DFT results

Formula; Space group; Case; experimental value; Method; Cell volume per atom [A^3/atom]
Si; C2/m, #12; +0.8% biaxial strain in the (001) plane; unstrained Si (Fd-3m): volume 20.02 Å³/atom (diffraction); GGA-PBEsol; 21.1